Computed values

Formula	Symmetry	System	Functional	Remark	Result	experiment
AlN	Fm-3m	Sb substituting for Al, 1 in 27	HSE06 hybrid DFT	-	theoretical widest gap near the Fermi level 3.321 eV; theoretical gap between filled and empty levels 3.321 eV	undoped AlN (hexagonal): band gap 6.2 eV (300 K, direct)
Sc2GeTe4	C2/m	-	HISS	-	theoretical widest gap near the Fermi level 1.152 eV; theoretical gap between filled and empty levels 1.152 eV	-
beta-gallium monosulfide	P6_3/mmc	boron replacing gallium, 1 in 16	r2SCAN+D3(BJ)	-	theoretical widest gap near the Fermi level 1.587 eV; theoretical gap between filled and empty levels 1.587 eV	undoped GaS (P63/mmc): band gap 2.53 eV
ordered GaP0.125As0.875	Cmm2	neutral antisite arsenic on the gallium sublattice (site 4 of 4), 32-atom cell	DFT-LDA	-	theoretical widest gap near the Fermi level 0.309 eV; theoretical gap between filled and empty levels 0.309 eV	-
Hf2ZrS4Se2	P1	-	DD-RSH-CAM	-	theoretical widest gap near the Fermi level 1.625 eV; theoretical gap between filled and empty levels 1.625 eV	-
NaSrGaF6	P312	neutral O interstitial, 27-atom cell	DFT (PBEsol)	-	theoretical widest gap near the Fermi level 3.586 eV; theoretical gap between filled and empty levels 3.586 eV	-
scheelite-type barium molybdate(VI)	-	gadolinium replacing molybdenum, 1 in 4	HISS	doubtful	theoretical widest gap near the Fermi level 2.627 eV	undoped BaMoO4 (I41/a): band gap 4.43 eV (Urbach fit of absorption edge)
wurtz-stannite Ag2CdSiS4	-	vanadium replacing cadmium, 1 in 4	HSE06 hybrid DFT	-	theoretical widest gap near the Fermi level 1.849 eV; theoretical gap between filled and empty levels 1.849 eV; net spin moment of the cell 3 μB; largest spin moment on one atom 2.547 μB	undoped Ag2CdSiS4 (Pmn21): band gap 2.56 eV (powder, diffuse reflectance)
Cd3ZnS2Se2	Cmm2	Sb substituting for Se, 1 in 8	r2SCAN0	doubtful	theoretical widest gap near the Fermi level 1.688 eV	-
CaFeOSe	Pnma	neutral vacancy on the iron sublattice, 32-atom cell	HSE06 hybrid DFT	doubtful	theoretical widest gap near the Fermi level 1.922 eV	undoped CaFeOSe (orthorhombic layered, corner-shared FeSe2O2 tetrahedra, Pnma): band gap 1.83 eV (single crystal, 300 K, single-crystal optical absorption)
CsCr5Se8	C2/m	neutral vacancy on the chromium sublattice (site 3 of 3), 28-atom cell	HSE06 hybrid DFT	doubtful	theoretical widest gap near the Fermi level 0.212 eV; theoretical gap between filled and empty levels 0.107 eV; net spin moment of the cell 24 μB; largest spin moment on one atom 3.216 μB	-
ThFe4P12	Im-3	neutral antisite phosphorus on the iron sublattice, 34-atom cell	HSE06 hybrid DFT	-	theoretical widest gap near the Fermi level 0.977 eV; theoretical gap between filled and empty levels 0.000 eV	-